First-principles data

With r2SCAN+rVV10, we obtain for CrGeO5 [P4/n, tetragonal] a volume of 11.3 Å³/atom.
With r2SCAN, Reuss's bound at 300 K, we obtain for normal spinel Mg2TiO4 [Fd-3m, cubic] a Reuss bulk modulus at 300 K by r2SCAN of 160.1 GPa. In the lab, it shows a bulk modulus of 148 GPa (cubic inverse spinel, powder, 300 K, high-pressure XRD).
With r2SCAN+rVV10, we obtain for Ba8As2S5 [I4/mmm, tetragonal] a density of 4.27 g/cm³, an energy above competing phases of 127 meV/atom, a cohesive energy of 4.58 eV/atom and a states at Fermi level of 0.22 per eV per atom.
With r2SCAN+rVV10, we obtain for Ag2HgSnTe4 [P-42m, tetragonal] a bulk modulus of 44 GPa.
With r²SCAN, we obtain for AgB3O5 [Pna21] a calculated least direct gap of 3.17 eV.
Calculations on Li on Be's site in ZnBe3Se4 [Pmn21] with r2SCAN+rVV10, against HSE06's band edges yield a dopant acceptor level above the valence-band top of 0.46 eV and a defect's deepest level, from the nearer band edge of 0.46 eV.
Calculations on CsTh2Te3 [P-3m1] with GGA-PBEsol yield a volume of 36.2 Å³/atom.
With the study of a defect (r2SCAN, against HSE06's band edges), we obtain for B on Si's site in SiS2 [I-42d] a dopant's formation energy in mid-gap of 0.91 eV.
With r²SCAN, we obtain for TiCoGa5 [P4/mmm, tetragonal] a volume of 14.9 Å³/atom.
Calculations on RbNa2Li9Si12O30 [C2/m, monoclinic] with r2SCAN+rVV10 yield a volume of 12.4 Å³/atom.
With r2SCAN+rVV10, we obtain for the (11-20) surface of Mg5Te4Se [R3m] a surface energy of 0.63 J/m2.
With HSE06+D3, we obtain for Sr2SnS3 [P-3m1, trigonal] a net moment of 0.00 μB/atom.
With r2SCAN, against HSE06's band edges, we obtain for nickel at the copper position (Ni_Cu) in Cu3TaSeS3 [R3m, rhombohedral] a defect's donor level, below the conduction-band bottom of 2.30 eV, a dopant acceptor level above the valence-band top of 1.61 eV and a defect's deepest level, from the nearer band edge of 1.15 eV.
With r²SCAN, we obtain for Ni6GaGe2Sb [P21/c] a shear modulus of 62 GPa and a Young's modulus of 166 GPa.
Calculations on Cu2Ni4(TeO6)(TeO3)2 [P21212, orthorhombic] with r2SCAN+U yield a density of 5.82 g/cm³ and an energy above competing phases of 32 meV/atom.
With r²SCAN, we obtain for spinel ZnAl2S4 a density of 3.26 g/cm³ and an energy above competing phases of -24 meV/atom. When it is measured, the density is 3.3 g/cm³ (spinel, experimental density).